Computed values

| crystal | space group | system | functional | theoretical energy gap [eV] | experiment |
|---|---|---|---|---|---|
| L12 Fe3Pt | - | biaxially strained by +2.4% in the (001) plane | WC | 0.00 | - |
| tetragonal ordered BaZr0.5Ti0.5O3 | P4/mmm, no. 123 | biaxially strained by +1.5% in the (001) plane | HSE03 | 3.28 | unstrained BaZr0.5Ti0.5O3 (alloy, Pm-3m): band gap 3.3 eV (diffuse reflectance) |